Computed values

| Crystal | Symmetry | System | Theory | Result | experiment |
|---|---|---|---|---|---|
| tetragonal PTO | - | - | PBEsol | lowest optical phonon at the zone centre (negative if imaginary) 87.03 cm⁻¹ | - |
| KH2PO3S | Cm, No. 8 | biaxial ε∥ = +3%, (100) plane | PBEsol | lowest optical phonon at the zone centre (negative if imaginary) 73.03 cm⁻¹; mean electronic relative permittivity 2.737; long-wavelength refractive index (mean over directions) 1.655 | - |
| AgNiP | Pnma | - | PET-OMat-S (machine-learned potential) | lowest optical phonon at the zone centre (negative if imaginary) 48.45 cm⁻¹ | - |
| AlBaSiH | P3m1, No. 156 | - | PET-MAD-S 1.6 (machine-learned potential) | lowest optical phonon at the zone centre (negative if imaginary) 140.0 cm⁻¹ | - |
| SnAg3 | Pm-3m, No. 221 | cell parameters taken from Pt3Sn | MACE-MPA-0 (machine-learned potential) | lowest optical phonon at the zone centre (negative if imaginary) 117.2 cm⁻¹ | - |
| VTa3O10 | Amm2, No. 38 | +4.5% [001]/[100] shear strain | PBEsol | lowest optical phonon at the zone centre (negative if imaginary) -91.45 cm⁻¹; mean electronic relative permittivity 4.662; long-wavelength refractive index (mean over directions) 2.159 | - |
| Ti2PbSrO6 | Fm-3m, No. 225 | - | SevenNet-l3i5 (machine-learned potential) | lowest optical phonon at the zone centre (negative if imaginary) -158.4 cm⁻¹ | - |
| PtCoFe2 | R3m, No. 160 | - | EAM (force field) | lowest optical phonon at the zone centre (negative if imaginary) 61.33 cm⁻¹ | - |
| MgHgS2 | Cm, No. 8 | - | PET-OMAD-S (machine-learned potential) | lowest optical phonon at the zone centre (negative if imaginary) 22.14 cm⁻¹ | - |
| cubic scandium mononitride | - | biaxial ε∥ = +1.5%, (001) plane | PBE | lowest optical phonon at the zone centre (negative if imaginary) 230.3 cm⁻¹ | - |
| yttrium thiophosphate | I-4, No. 82 | - | PBE | lowest optical phonon at the zone centre (negative if imaginary) 64.47 cm⁻¹; mean electronic relative permittivity 5.960; long-wavelength refractive index (mean over directions) 2.441 | - |
| PNbS4 | I-4 | -2% biaxial strain in the (001) plane | SevenNet-l3i5 (machine-learned potential) | lowest optical phonon at the zone centre (negative if imaginary) 70.36 cm⁻¹ | - |
| KInBr2 | P-3m1 | - | PBE | lowest optical phonon at the zone centre (negative if imaginary) 28.15 cm⁻¹ | - |
| w-boron nitride | P63mc, No. 186 | uniaxial strain ∥ [0001]: +2% | r2SCAN | lowest optical phonon at the zone centre (negative if imaginary) 483.0 cm⁻¹; mean electronic relative permittivity 4.495 | unstrained BN (F-43m): electronic permittivity 4.46 |
| PdK2C2 | P-3m1, No. 164 | uniaxial strain ∥ [0001]: +2.4% | PBE | lowest optical phonon at the zone centre (negative if imaginary) 53.47 cm⁻¹ | - |
| cubic HgCsCl3 | - | [110] axis strained by +1.5%, remaining dimensions unchanged | PBE | lowest optical phonon at the zone centre (negative if imaginary) 33.32 cm⁻¹ | - |